First-principles data

compound  symmetry  theory  remark  volume [Å³/atom]  lab value
K2CuNbS4  Fddd  vdW-DF-cx  -  25.5  volume 26.50 Å³/atom (diffraction)
α-arsenic tritelluride  -  revTPSS  -  28.6  volume 28.47 Å³/atom (diffraction)
sillenite-type Bi12TiO20  -  AM05  -  16.1  volume 16.09 Å³/atom (293 K, diffraction)
LFP  Pnma  revPBE  -  11.0  volume 10.39 Å³/atom (293 K, diffraction)
CaAl2Si2O7(OH)2·H2O  Cmcm  MS2  -  8.9  volume 8.90 Å³/atom (diffraction)
thortveitite-type Mn2P2O7  C2/m  r2SCAN+D4  -  11.4  volume 11.45 Å³/atom (diffraction)
α-Bi2O2(SeO3)  -  RPBE  it relaxed far from the starting structure  18.9  volume 15.91 Å³/atom (293 K, diffraction)
KV2O4(IO3)3  Ima2  B3LYP  -  16.6  volume 15.30 Å³/atom (293 K, diffraction)